When Mg5GaSn (P4/mmm) is calculated with LDA, the ΔE_f is -0.1 eV per atom.
When unstrained CuInO2 (3-layer polytype, R-3m) is measured, the highest zone-centre phonon is 678 cm⁻¹ (powder, Raman). When delafossite CuInO2 (R-3m) (shear strain of +2.4% between the [0001] and [1-100] directions) is calculated with HSE06 (remark: without LO-TO splitting), the ω_max(Γ) is 675 cm⁻¹.
When Mn8N (Fm-3m) is calculated with r2SCAN, the V/N is 14 Å^3/atom.
When TaMnIrAl (F-43m) (uniaxial strain ε = +1.5% along [111]) is calculated with MACE-MPA-0 (machine-learned potential), the min. optical phonon freq. at Γ (imag. as negative) is 144.5 cm⁻¹.
When MgCN2 (R-3m) is calculated with PBE0, the calculated minimum direct band gap is 6.650 eV.
We ran PET-OMat-S (machine-learned potential) on TiCoMo (Imma) and found that its V/N is 15 Å^3/atom.
In the lab, Cl (Cmce) shows a highest zone-centre phonon of 540 cm⁻¹ (15 K, Raman spectroscopy). When Cl (R-3m) is calculated with r2SCAN+D3(BJ) (remark: without LO-TO splitting), the ω_max(Γ) is 530 cm⁻¹.
We ran GFN1-xTB (tight binding) on Bi4SeTe5 (R-3m) (uniaxial strain ε = +0.8% along [1-100]) and found that its V/N is 29 Å^3/atom.
We ran r2SCAN on Pd3Pt3GeSi2 (P-6) and found that its V/N is 15 Å^3/atom.
When Sr3InO (Pm-3m) (-2% equibiaxial strain in (001)) is calculated with r2SCAN, the ρ is 4.708 g/cm^3, the mean nearest-neighbour distance is 2.784 Å, the minimum first-shell distance around Sr is 2.549 Å, the first-shell Sr bond distance (max.) is 2.672 Å and the lattice strain Δd/d_0 of the (001) planes is 2.748 %.
When WVS2Se2 (P3m1) is calculated with rVV10, the min. optical phonon freq. at Γ (imag. as negative) is 24.33 cm⁻¹.
When Sn3SeS5 (R3) (uniaxial strain ε = -2.25% along [11-20]) is calculated with r2SCAN+D3(BJ), the strain energy is 4.591 meV per atom and the σ (uniaxial, tension positive) is -2.788 GPa.